First-principles data

At the r2SCAN level, LaLu3O6 [Pmn21] (+2% biaxial strain in the (100) plane, other dimensions held) shows a calculated band-gap energy of 2.94 eV.

At the r2SCAN level, LaLu3Co4Si4 [I4mm] shows a mean density of states in a window of roughly ±0.4 eV centred on EF of 0.552 states/eV per atom, a maximum zone-centre vibrational frequency of the computational cell of 389.6 1/cm and an enthalpy of mixing ΔH_mix from the P4/nmm end members LaCoSi and LuCoSi of 34.03 meV atom⁻¹.

At the GFN1-xTB (tight binding) level, Al3PAs2 [I-4m2] (at 1 GPa) shows an atomic volume of 21.2 Å^3/atom.

At the PBEsol level, Ta3NbRu6 [Amm2] shows a calculated band-gap energy of 0.00 eV.

At the HISS level, PbS [R3m] shows an atomic volume of 31.6 Å^3/atom. When PbS (Fm-3m) is measured, the volume is 26.15 Å³/atom (diffraction).

At the HSE06 level, AlNbO4 (aluminum niobate) [Cmmm] (on the lattice of TiNbO4) shows a lowest optical-branch frequency at the BZ center (negative for an imaginary mode) of -50.38 1/cm.

According to PBEsol, WRuPtNi [I-4m2] (remark: without LO-TO splitting) has a highest Γ-point phonon frequency of 221 1/cm.

According to PBEsol, IrCo2GeSi2 [P4mm] has a lowest optical-branch frequency at the BZ center (negative for an imaginary mode) of 35.15 1/cm.

At the r2SCAN level, CsRbHOCl [P1] shows an atomic volume of 27.4 Å^3/atom.

At the PBEsol level, CaVZnF6 [P312] (+3.6% biaxial strain in the (0001) plane) shows a largest atomic spin magnetic moment of 2.354 Bohr magnetons, an energy relative to the unstrained structure of 9.228 meV atom⁻¹ and an average in-plane stress (tensile positive) of 3.244 GPa.

At the r2SCAN level, ZnGePAs [R3m] (at 2 GPa) shows a lowest optical-branch frequency at the BZ center (negative for an imaginary mode) of 68.29 1/cm.

According to PET-MAD-S 1.6 (machine-learned potential), Ca2AgAl7 [P-4m2] (remark: without LO-TO splitting) has a highest Γ-point phonon frequency of 398 1/cm.

At the PBEsol level, CMo2 [P-3m1] (+1.5% biaxial strain in the (10-10) plane, other dimensions held) (remark: without LO-TO splitting) shows a highest Γ-point phonon frequency of 614 1/cm.

According to LDA, ordered Mg0.5Zn0.5O [P-6m2] (+0.8% uniaxial strain along [1-100]) has an atomic volume of 10.9 Å^3/atom.

According to PBEsol, Ti3Ir2PtAl3 [P-62m] has a B0 of 186 GPa.

At the r2SCAN level, CaCo2Si2 [I4/mmm] (+2.4% biaxial strain in the (001) plane, other dimensions held) shows a mean density of states in a window of roughly ±0.2 eV centred on EF of 0.426 states/eV per atom, an energy relative to the unstrained structure of 16.77 meV atom⁻¹ and an average in-plane stress (tensile positive) of 7.160 GPa.

According to r2SCAN, Na2KAt3 [P-3m1] has a calculated density of 4.895 g cm⁻³, a mean nearest-neighbour distance of 3.394 Å, a cell length a of 4.835 Å, a unit-cell edge length c of 11.98 Å and a ⟨d⟩ from the Na site to its 6 NNs of 3.359 Å.

At the r2SCAN level, Mg2TiO4 (magnesium orthotitanate) [C2/m] shows a ⟨d⟩ from the Ti site to its 6 NNs of 1.991 Å.

At the GFN1-xTB (tight binding) level, SnSi5C6 [P-4m2] shows a polycrystalline transverse sound velocity of 5.570 km s⁻¹ and a Debye temperature derived from elastic moduli of 812.7 K.

According to PET-OMAD-S (machine-learned potential), SnSi3 [P-3m1] (+3% uniaxial strain along [0001]) has an atomic volume of 23.7 Å^3/atom.

At the TPSS level, Cs2MoF5 [P4/mmm] (remark: not the ground state) shows a total magnetic moment per atom of 0.38 Bohr magnetons per atom.

According to r2SCAN+D3(BJ)-ATM, Y2AlSi2 [Immm] has a calculated band-gap energy of 0.00 eV.

At the HISS level, Ga4SiGeSe2 [I-4] shows a B0 of 67 GPa.

At the PBEsol+DMFT level, Nb2Mn [I4/mmm] shows a max. long-lived d moment (PM state) of 0.183 Bohr magnetons, a largest instantaneous d-electron local moment of 1.907 Bohr magnetons and a quasiparticle mass enhancement factor m*/mb of 1.218.